First-principles data

When Cd2ZnS2Se in R3 is calculated with GGA-PBEsol, the calculated widest gap in the density of states around E_F is 0.859 eV and the calculated HOMO-LUMO gap is 0.859 eV. We ran LDA on Ge_Al in AlAgSiO4 in I-4 (1 in 5) and found that its calculated widest gap in the density of states around E_F is 1.967 eV and its calculated HOMO-LUMO gap is 0.000 eV. We ran DD-r2SCANH on bridgmanite (MgSiO3) in Pnma and found that its calculated widest gap in the density of states around E_F is 10.07 eV and its calculated HOMO-LUMO gap is 10.07 eV. Experiment gives MgSiO3 (enstatite, Pbca) a band gap of 8.8 eV (300 K, normal-incidence specular reflectance). When Al5GaAs6 in P-4m2 is calculated with HSE, the calculated widest gap in the density of states around E_F is 2.066 eV and the calculated HOMO-LUMO gap is 2.066 eV. We ran LC-ωPBE on Sc_Li in ferroelectric lithium metatantalate (1 in 8) (remark: doubtful: the moment doesn't fit the electron count, so bands are partly filled on this k-mesh) and found that its calculated widest gap in the density of states around E_F is 7.238 eV, its calculated HOMO-LUMO gap is 0.000 eV, its net magnetic moment of the simulation cell (spin only) is 0.500 μB and its largest local spin magnetic moment μ_spin is 0.154 μB. Experiment gives undoped LiTaO3 (R3c) a band gap of 4.7 eV. When F_O (next to 5 Li and 1 Ru) in RuLi3O4 in P2/c (1 in 16) is calculated with r2SCANh, the calculated widest gap in the density of states around E_F is 1.558 eV, the calculated HOMO-LUMO gap is 1.558 eV, the net magnetic moment of the simulation cell (spin only) is 1 μB and the largest local spin magnetic moment μ_spin is 2.044 μB. When Li2ZnSnSe4 in Pc is calculated with GGA-PBEsol, the calculated widest gap in the density of states around E_F is 1.557 eV and the calculated HOMO-LUMO gap is 1.557 eV. Measurements on it find a band gap of 2.0 eV (powder, diffuse reflectance). We ran HSE on Cl_O (site 1 of 2) in VCa2O3 in Immm (1 in 24) and found that its calculated widest gap in the density of states around E_F is 1.813 eV, its calculated HOMO-LUMO gap is 1.813 eV, its net magnetic moment of the simulation cell (spin only) is 1 μB and its largest local spin magnetic moment μ_spin is 2.837 μB. We ran HISS on Bi_Cu (4-fold site) in dolerophanite (Cu2SO5) (12.5% Bi) (remark: doubtful) and found that its calculated widest gap in the density of states around E_F is 2.202 eV. When ZnCd5Se5Te in Pmm2 is calculated with HSE, the calculated widest gap in the density of states around E_F is 1.300 eV and the calculated HOMO-LUMO gap is 1.300 eV. When NiPtTi2Ge2 in Pm is calculated with r2SCAN+rVV10, the calculated widest gap in the density of states around E_F is 0.576 eV and the calculated HOMO-LUMO gap is 0.576 eV. We ran r2SCAN+rVV10 on v_H× (12-fold site) in CdBa2H6 in I4/mmm (45-atom cell) and found that its calculated widest gap in the density of states around E_F is 1.412 eV and its calculated HOMO-LUMO gap is 0.166 eV. When Si_Ge× (site 3 of 3) in ordered Ge0.75Si0.25 in Pmc2_1 (32-atom cell) is calculated with r²SCAN, the calculated widest gap in the density of states around E_F is 0.419 eV and the calculated HOMO-LUMO gap is 0.419 eV. We ran HSE on Sn_As (site 1 of 3) in AlGaBAs3 in Cm (1 in 18) and found that its calculated widest gap in the density of states around E_F is 0.661 eV and its calculated HOMO-LUMO gap is 0.000 eV. We ran DD-r2SCANH on Co substituting for Au in Ba2AuInO4 in P4/mmm (1 in 4) (remark: doubtful) and found that its calculated widest gap in the density of states around E_F is 2.790 eV. When Li_i× in spinel tricobalt tetraoxide (28-atom cell) is calculated with HSE, the calculated widest gap in the density of states around E_F is 0.823 eV, the calculated HOMO-LUMO gap is 0.823 eV, the net magnetic moment of the simulation cell (spin only) is 1 μB and the largest local spin magnetic moment μ_spin is 2.514 μB.